Computed values

Task: estimate the PBE0 result for ordered Ge0.25Si0.75 (P-4m2) ((110) in-plane biaxial strain of +3.6%).
Answer: theoretical VBM–CBM gap 1.32 eV

Q: What does DFT-PBEsol give for hcp Ag (+1% axial strain in the [1-100] direction)?
A: The theoretical VBM–CBM gap is 0.00 eV.
Measurements on unstrained Ag (Fm-3m) find a band gap of 0 eV (a metal, no gap).

Task: estimate the DFT-PBE result for the indium aluminum nitride InAl2N3 (P3m1).
Answer: theoretical VBM–CBM gap 1.11 eV

Q: What does B3LYP give for the indium gallium aluminum arsenide In2GaAlAs4 (P-42m) (lattice parameters set to In2GaAlSb4 values)?
A: The theoretical VBM–CBM gap is 0.00 eV.

Task: estimate the DFT (r2SCAN) result for the potassium tin arsenide KSnAs (P6_3mc).
Answer: theoretical VBM–CBM gap 0.77 eV
Measurements on it find a band gap of 0.65 eV (powder, diffuse reflectance).

Q: What does DFT (LDA) give for Nb2InC MAX phase?
A: The theoretical VBM–CBM gap is 0.00 eV.
In the lab, it shows a band gap of 0 eV (a metal, no gap).

Q: What does GW (G0W0@PBE) give for the beryllium zinc selenide BeZnSe2 (P3m1)?
A: The theoretical VBM–CBM gap is 3.54 eV.

Q: What does DFT (LDA) give for Mg2SiO4 (Fd-3m) (-1.6% biaxial strain in the (001) plane)?
A: The theoretical VBM–CBM gap is 5.16 eV.
In experiments on unstrained Mg2SiO4 (forsterite, Pnma), the band gap is 8.7 eV (300 K, normal-incidence specular reflectance).